* BaRu2BP [I4mm, tetragonal]: r2SCAN+D3(BJ)-ATM atomic volume 18.6 Å^3/atom
* V2C [P-31m]: LDA ΔH_f -0.53 eV per atom; vs experiment: V2C (β, hexagonal, P63/mmc): formation enthalpy -147.4 kJ/mol, or -0.5092 eV/atom (298 K)
* Ca2Ir2AlSi [P4mm, tetragonal]: WC density of states within about 0.2 eV of the Fermi energy 0.473 states/eV per atom
* ordered AlTa0.5Nb0.5O4 [Imm2, orthorhombic]: PBEsol0+SOC shear modulus (VRH average) 129.8 GPa, VRH Young's modulus 331.1 GPa, highest Gamma-point phonon wavenumber of the calculated cell 905.7 cm-1, excess enthalpy over a mechanical mixture of I41md AlNbO4 and I41md AlTaO4 0.043 meV/atom, ν (Hill average) 0.276, longitudinal sound velocity v_l (polycrystalline) 8.181 km/s
* Ti4N3 [R-3m]: r²SCAN calculated bandgap energy 0.00 eV
* ZrMoP [P-62m, hexagonal]: r²SCAN atomic volume 16.0 Å^3/atom
* CdAlSbSe [R3m]: HSE a 4.352 angstrom, unit-cell edge length c 21.25 angstrom, calculated density 4.863 g/cm³, average nearest-neighbor distance 2.556 angstrom, smallest first-neighbour distance of aluminum 2.431 angstrom, first-shell Al bond distance (max.) 2.657 angstrom
* In2Ga4PSb5 [P3m1, trigonal]: WC atomic volume 29.4 Å^3/atom
* Pb7Si3 [R3m]: HISS calculated bandgap energy 0.00 eV
* ordered SrMgPtSi1.5Ge0.5 [C2, monoclinic]: HSE bulk modulus 83 GPa
* IBrCl2 [Cm, monoclinic]: LDA calculated bandgap energy 1.32 eV
* Au5Sn [R32]: MACE-MPA-0 (machine-learned potential) ΔH_f -0.03 eV per atom; vs experiment: formation enthalpy -34.8 kJ/mol, or -0.0601 eV/atom (ζ′, hcp)
* CsRbS [P63/mmc]: PET-OMAD-S (machine-learned potential) lowest optical phonon frequency at Γ (imaginary shown as negative) 25.27 cm-1
* Be2HgSSe2 [Cmc2_1, orthorhombic]: HSE atomic volume 19.3 Å^3/atom
* FeAsSiO [P4mm, tetragonal]: GGA-PBEsol (remark: not the ground state) bulk modulus 71 GPa
* β-GaS [P6_3/mmc, hexagonal]: r2SCAN+D3(BJ) (remark: without LO-TO splitting) highest Γ-point phonon frequency 367 cm-1; vs experiment: highest zone-centre phonon 357.6 cm⁻¹ (β, 298 K, A1g mode, Raman)
* HfSnS4 [C2/c]: rVV10 CBM effective mass 0.68 m₀
* Hf2TiRh [P4/mmm, tetragonal]: GGA-PBEsol atomic volume 17.8 Å^3/atom
* TaV2C3 [P4/nmm, tetragonal]: GGA-PBEsol bulk modulus 323 GPa
* K3O4Br [I4/mmm]: HSEsol lowest optical phonon frequency at Γ (imaginary shown as negative) -136.9 cm-1
* Ru2Ge [Immm, orthorhombic]: GGA-PBEsol S-wave velocity of the polycrystalline material 2.303 km/s, θ_D^el 320.6 K
* LiSeAsS [Pm, monoclinic]: r²SCAN CBM effective mass 0.11 m₀
* Ag2SiS3 [Cc, monoclinic], uniaxial [010] strain of -1%: r²SCAN first-shell Ag bond distance (max.) 2.634 angstrom, mean ε_trans 0.425 %
* MgScNi4 [F-43m, cubic]: r2SCAN+rVV10 atomic volume 12.9 Å^3/atom
* LaPtAsO [P4/nmm, tetragonal]: vdW-DF-C09 density of states within about 0.2 eV of the Fermi energy 0.375 states/eV per atom
* ordered CdS0.5Se0.25Te0.25 [I-42m, tetragonal]: OFR2 calculated bandgap energy 0.77 eV
* beta-SrAl2O4 [P6_322, hexagonal]: GGA-PBEsol calculated minimum direct band gap 3.720 eV; vs experiment: SrAl2O4 (P21): band gap 6.5 eV
* Tl6WO12 [R-3]: r²SCAN ΔH_f -1.11 eV per atom
* ScCdNi4 [F-43m]: WC density of states within about 0.2 eV of the Fermi energy 0.692 states/eV per atom
* NaSrInF6 [P312, trigonal], lattice fixed to that of NaSrGaF6: HSE lowest optical phonon frequency at Γ (imaginary shown as negative) 46.03 cm-1
* K2YSbTe4 [P2/m, monoclinic]: PET-OMat-S (machine-learned potential) ΔH_f -0.98 eV per atom
* ordered AuAl0.5Ga0.5S2 [I-4, tetragonal]: r2SCAN+rVV10 ΔH_f -0.62 eV per atom